DFT results

When the (001) surface of Pd$_2$Au (space group Cmcm) (9.9 Å thick layer) is calculated with revPBE, the work function Φ is 5.0 eV. We ran PET-OMat-S+D3(BJ) (machine-learned potential) on skippenite (Bi$_2$Se$_2$Te) and found that its ΔE$_f$ is -0.3 eV per atom. In the lab, it shows a formation enthalpy of -128 kJ/mol. We ran DFT (LDA) on germanium on the aluminum site (next to 1 As and 3 P) in Al$_2$PAs (space group R3m) (in-plane biaxial strain of -1.2%, (0001) orientation (pseudocubic {111}), 1-in-14 substitution) (remark: doubtful) and found that its cell spin magnetic moment is 0.107 μB and its largest atomic spin magnetic moment is 0.011 μB. When a (110) film of AlAs (thickness of about 8 Å, with substitution of the outermost As by P) is calculated with DFT-HSE06, the calculated bandgap is 1.9 eV. When OsSbS (space group P2$_1$/c) is calculated with PET-OMAD-S (machine-learned potential), the cell volume per atom is 18 Å³/atom. When the (11-20) surface of In2GaAlN4 (space group P3m1) (6.7 Å film) is calculated with PET-OMat-S (machine-learned potential), the γ$_{surf}$ is 1.3 J m⁻². When a (110) film of CoFe (approximately 10 Å thick) is calculated with DFT-PBE, the magnetic moment per atom is 2.2 Bohr magnetons per atom. We ran DFT-PBEsol on the (11$\bar{2}$0) surface of In$_3$As$_2$Sb (space group P3m1) (4.4 Å thick layer) and found that its ionization energy is 5.0 eV. We ran DFT-PBE on C substituting for N (next to 4 Hf and 2 Ti) in HfTiN (space group Cmmm) (1 in 8) and found that its a is 7.040 angstrom, its unit-cell parameter b is 7.564 angstrom, its unit-cell parameter c is 3.165 angstrom, its average nearest-neighbor distance at the 6-coordinate dopant site is 2.208 angstrom and its atomic volume change ΔΩ/Ω$_0$ is 0.732 %. We ran DFT (LDA) on a sheet of B$_2$CSe and found that its directional harmonic mean hole mass ⟨1/m$_h$*⟩⁻¹ is 0.252 m0. We ran DFT-PBEsol on O substituting for F in PbF2 (space group Immm) (under +1.6% of biaxial strain in the (110) plane, 25% O) and found that its a is 4.165 angstrom, its unit-cell parameter b is 4.234 angstrom, its unit-cell parameter c is 5.995 angstrom, its average nearest-neighbor distance at the 4-coordinate dopant site is 2.631 angstrom and its atomic volume change ΔΩ/Ω$_0$ is 1.410 %. We ran PET-OMat-S (machine-learned potential) on Cs$_4$Sb$_3$As$_3$ (space group Cm) and found that its ΔE$_f$ is -0.4 eV per atom. We ran DFT-PBEsol on the (010) surface of TaWSi$_4$ (space group Cmmm) (12.0 Å thick layer) and found that its γ$_{surf}$ is 2.5 J m⁻². We ran vdW-DF-cx on the (001) surface of Fe$_3$Ni$_2$ (space group Immm) (6.7 Å thick layer) and found that its magnetic moment per atom is 1.9 Bohr magnetons per atom. When the (110) surface of B2 CsCl (11.5 Å thick layer) is calculated with DFT-PBEsol, the electron affinity (EA) is 1.0 eV. We ran DFT-PBE on the Cd3SSeTe (010) surface (space group Imm2, No. 44) (6.6 Å thick film) and found that its electron affinity (EA) is 4.1 eV. When a neutral sulfur-on-selenium antisite defect (site 2 of 5) in Sn$_3$SSe$_5$ (space group P3m1) (36-site supercell, all Δμ = 0 relative to the elemental phases) is calculated with PET-OMAD-S (machine-learned potential) (remark: doubtful: it includes the strain energy of another functional's geometry), the ΔE$_f$ is -0.1 eV. When VMoW2O10 (space group Cm) is calculated with DFT-PBEsol, the cell volume per atom is 13 Å³/atom. We ran DFT-PBEsol on TiVSi4 (space group F222) and found that its cell volume per atom is 13 Å³/atom. We ran HSE06@PBE on the (010) surface of orthorhombic MgSiN$_2$ (space group Pna2$_1$) (9.7 Å thick layer) and found that its calculated minimum direct band gap is 4.479 eV. As measured, MgSiN2 (Pna21) has a smallest direct gap of 6.35 eV (film, optical transmittance). We ran RPBE on the (100) surface of GaAl$_4$As$_5$ (space group Imm2) (8.1 Å thick layer) (remark: doubtful: it includes the strain energy of another functional's geometry) and found that its γ$_{surf}$ is 0.6 J m⁻². We ran HSE06@PBE on the (100) surface of SnSi3 (space group Fmm2) (8.1 Å film, hydrogen-capped) and found that its ionization energy is 5.0 eV. We ran DFT-PBE on sulfur on the nitrogen site (next to 6 Sc) in Sc$_3$AlN$_4$ (space group Pm$\bar{3}$m) (site fraction 1/16) and found that its ΔE$_{sub}$ is 2.1 eV. When the (11$\bar{2}$0) surface of TiNbCN (space group R3m) (9.3 Å thick layer) is calculated with DFT-PBE, the work function Φ is 3.6 eV. When aluminum on the tin site (4-fold site) in Sn$_2$Si$_4$C$_5$Ge (space group Pm) (site fraction 1/4) is calculated with DFT-PBEsol, the ΔE$_{sub}$ is -1.1 eV. When a sheet of InTe (space group P63/mmc) (1 layer) is calculated with DFT (LDA), the ΔE$_f$ is -0.2 eV per atom. When a sheet of InGa2Se2S is calculated with HSE06@PBE, the electron affinity (EA) is 3.7 eV. We ran HSE06+D3(BJ) on Mg$_3$TeSe$_2$ (space group Cmc2$_1$) (remark: doubtful: it includes the strain energy of another functional's geometry) and found that its mixing enthalpy with respect to P63mc MgTe and P63mc MgSe is 5.255 meV/atom. We ran DFT-r2SCAN on a neutral native indium interstitial in Ti$_6$InAlC$_2$ (space group P4/mmm) (periodic cell with 30 atoms) (remark: doubtful: the average over energy may be far from the value at the Fermi level itself, and can even change the other way) and found that its mean density of states in a window of roughly ±0.4 eV centred on E$_F$ is 0.597 states/eV per atom. We ran SevenNet-0+D3(BJ) (machine-learned potential) on a neutral Ga vacancy (site 1 of 4) in Ga4Se3S (space group P3m1) (32-atom cell, from the pure elements) and found that its ΔE$_f$ is 1.9 eV. When δ-Ni$_2$Al$_3$ is calculated with DFT-r2SCAN, the mean density of states in a window of roughly ±0.4 eV centred on E$_F$ is 0.272 states/eV per atom. We ran SevenNet-l3i5 (machine-learned potential) on the (100) surface of InGaAlN$_3$ (space group P2$_1$) (14.7 Å thick layer) and found that its γ$_{surf}$ is 1.4 J m⁻².